r²SCAN run on MnNi2Pd (space group P4/mmm) finished: highest magnetic moment on any atom = 3.79 μB, saturation magnetisation μ_0M_s = 1.28 T, magnitude of the spin polarisation of the Fermi-level density of states = 40 %, energy change from FM to the most stable non-FM ordering = 111 meV per magnetic atom
r2SCAN+U+rVV10 run on Cs2AgCrCl6 (space group P-3m1) finished: net spin moment = 0.00 μB per atom
r²SCAN run on LiSrScAs2 (space group I-4m2, No. 119) finished: net spin moment = 0.00 μB per atom
r2SCAN+rVV10 run on Rb2PoBr6 (space group C2/m, No. 12), ISPIN = 1 finished: ρ_calc = 4.52 g/cm3, cohesive energy = 2.71 eV/atom
r2SCAN+U run on CsMn2F6 (space group Imma, No. 74) finished: ρ_calc = 3.97 g/cm3, energy relative to the most stable decomposition products = -12 meV atom⁻¹
r2SCAN+rVV10 run on Nd2(OH)6·3H2O (space group Pmn21, No. 31) finished: formation energy = -1.66 eV/atom
HSE06 run on Ag3F8 (space group P-1, No. 2) finished: computed minimum direct energy gap = 2.13 eV
r2SCAN+U run on K3Co2O5 (space group P1) (remark: the magnetic order is undecided) finished: net spin moment = 0.10 μB per atom
HSE06+D3 run on KSbS2 (space group Fdd2) finished: formation energy = -0.81 eV/atom
r²SCAN run on Li2CoS2 (space group P-4m2, No. 115) finished: net spin moment = 0.00 μB per atom
r²SCAN run on Li2Mn3S4 (space group I-42m, No. 121) finished: ρ_calc = 2.81 g/cm3, energy relative to the most stable decomposition products = 23 meV atom⁻¹, cohesive energy = 3.97 eV/atom
r2SCAN+rVV10 run on NaLu3O5 (space group Cm, No. 8) finished: ρ_calc = 8.47 g/cm3, cohesive energy = 6.68 eV/atom
r²SCAN run on KZnP (space group P213, No. 198) finished: formation energy = -0.49 eV/atom
r2SCAN+rVV10 run on TaVO4 (space group Pnc2, No. 30) finished: exchange splitting of the conduction band minimum = 1.06 eV
r²SCAN run on Nb2CoNiSn2 (space group P-4m2, No. 115) finished: ρ_calc = 8.52 g/cm3, energy relative to the most stable decomposition products = 49 meV atom⁻¹, cohesive energy = 5.04 eV/atom, electronic DOS g(E_F) = 0.63 per eV per atom
r²SCAN run on Sm2SCl4 (space group C2/c, No. 15) finished: mean atomic volume = 24.4 Å³/atom; vs expt.: volume 24.13 Å³/atom (diffraction)
r²SCAN run on BiPt4Te3 (space group Imm2, No. 44) finished: ρ_calc = 12.82 g/cm3, energy relative to the most stable decomposition products = 137 meV atom⁻¹, cohesive energy = 4.20 eV/atom, electronic DOS g(E_F) = 0.42 per eV per atom
HSEsol run on Tl2ZrO3 (space group Cmcm, No. 63) finished: mean atomic volume = 18.3 Å³/atom
r²SCAN run on Gd2InGe2 (space group P4/mbm, No. 127) finished: mean atomic volume = 23.3 Å³/atom; vs expt.: volume 22.78 Å³/atom (120 K, diffraction)
GGA-PBE run on LaMnO4 (space group I41/a, No. 88) finished: mean atomic volume = 13.5 Å³/atom
a study of an altermagnet's splitting in HSE06 (with r2SCAN+U's k-mesh correction) run on LiMoF4 (space group I41md, No. 109) finished: HSE06 mean altermagnetic band splitting = 0.017 eV
r2SCAN+U run on Cs2V2HF5 (space group Ama2, No. 40) finished: mean atomic volume = 16.5 Å³/atom
constrained RPA (on r2SCAN's bands without spin) run on K2LiCrF6 (space group P4/mmm, No. 123), bands: r2scan finished: cRPA Hubbard U for the frontier d bands = 7.1 eV, constrained-RPA Hund's rule coupling in the frontier d manifold = 0.55 eV, U/W for the frontier d manifold in the constrained random-phase approximation = 13.31, ratio of the intersite electron-transfer energy cost to the hopping-induced orbital broadening = 17.59
r2SCAN+D4 run on As2Te (space group P-3m1, No. 164) finished: net spin moment = 0.00 μB per atom
GGA-PBE run on Li6OS2 (space group P-3m1, No. 164) finished: net spin moment = 0.00 μB per atom
r²SCAN run on LuB2O4F (space group Amm2, No. 38) finished: ρ_calc = 4.72 g/cm3, cohesive energy = 6.73 eV/atom
HSEsol run on BaAg2SnSe4 (space group I222, No. 23) finished: computed minimum direct energy gap = 1.11 eV, ρ_calc = 5.95 g/cm3, energy relative to the most stable decomposition products = -33 meV atom⁻¹; vs expt.: density 5.88 g/cm³ (orthorhombic, calculated from X-ray cell)
r2SCAN+rVV10 run on ScC2O4Br3 (space group C2/m, No. 12) (remark: without LO-TO splitting) finished: maximum zone-center phonon frequency (no LO-TO splitting) = 2420 1/cm
r²SCAN run on Y2Mg3ZrSi4 (space group Amm2, No. 38) finished: B_0 = 84 GPa
RPBE run on NbRhGe (space group Pnma, No. 62), compare: elements finished: volume calculated with the RPBE functional = 15.92 Å³/atom, energy of formation E_f at the RPBE level = -0.596 eV/atom
r2SCAN+rVV10 run on BaMg2Sb2 (space group P-3m1, No. 164) finished: mean atomic volume = 32.1 Å³/atom; vs expt.: volume 31.92 Å³/atom (diffraction)
GGA-PBE run on ZrV2H2 (space group I-4, No. 82) finished: mean atomic volume = 11.0 Å³/atom